Simulation summary

According to r2SCAN+rVV10, corrected for spin-orbit coupling, monoclinic KPb<sub>2</sub>Cl<sub>5</sub> [P2<sub>1</sub>/c, monoclinic] (remark: it relaxed far from the starting structure) has a calculated band gap of 3.39 eV. As measured, it has a band gap of 4.79 eV (monoclinic).
According to DFT (LDA), Ca4GdO(BO3)3 [Cm] has a volume of 11.9 A^3/atom. As measured, it has a volume of 12.49 Å³/atom (diffraction).
According to SCAN, cubic KNbO<sub>3</sub> [Pm-3m, cubic] has a bulk modulus B of 197 GPa. As measured, KNbO3 (Amm2) has a bulk modulus of 142 GPa (high-pressure X-ray diffraction).
According to PET-OMat (a learned potential that was trained on PBE), at its own relaxed structure and not DFT's, Nb5Ga3 [I4/mcm] has a volume of 17.2 A^3/atom. Experiment gives Nb5Ga3 (I4/mcm) a volume of 16.78 Å³/atom (diffraction).
According to r2SCAN0, sillenite Bi<sub>12</sub>SiO<sub>20</sub> (on the r2SCAN structure) has a calculated band gap of 4.60 eV. Experiment gives it a band gap of 3.4 eV (80 K, photocurrent excitation).
According to RPBE, paraelectric SbSI (remark: it relaxed far from the starting structure; from a calculation that gave no moduli) has an elastic constant C<sub>11</sub> of 1.6 GPa, an elastic constant C<sub>12</sub> of 0.2 GPa, an elastic constant C<sub>13</sub> of 0.5 GPa, an elastic constant C<sub>33</sub> of 2.3 GPa, an elastic constant C<sub>44</sub> of 0.0 GPa and an elastic constant C<sub>66</sub> of -0.1 GPa.
At the revPBE level, cubic YB<sub>6</sub> [Pm-3m, cubic] shows an aggregate shear modulus of 75.0 GPa, an isotropic modulus of elasticity E of 196 GPa, an isotropic Poisson's ratio of 0.305, an elastic constant C<sub>11</sub> of 444 GPa, an elastic constant C<sub>12</sub> of 29.2 GPa and an elastic constant C<sub>13</sub> of 29.2 GPa. Experiment gives YB6 (Pm-3m) a Young's modulus of 383 GPa.
According to r2SCAN+D3, Cu<sub>2</sub>MnAl Heusler alloy has an enthalpy of formation of -0.22 eV per atom.
At the DFT-PBE level, CsCl-type GdRh shows a cell parameter a of 3.463 Å. Experiment gives it a = 3.443 Å (CsCl type).
According to RPBE, rutile-type CoF<sub>2</sub> has an enthalpy of formation of -1.69 eV per atom. Experimentally, it has a formation enthalpy of -692 kJ/mol (single crystal, 298 K).
According to rVV10, trigonal CaI<sub>2</sub> [P-3m1, trigonal] has a cell parameter a of 4.487 Å and a lattice parameter c of 6.920 Å. In the lab, it shows a = 4.48, c = 6.96 Å (diffraction).
According to AM05, orthorhombic perovskite SrPbO<sub>3</sub> has a cell parameter a of 6.033 Å, a b of 8.361 Å and a lattice parameter c of 5.877 Å. In the lab, it shows a = 5.964, b = 8.32, c = 5.86 Å (diffraction, on the paper's own axes).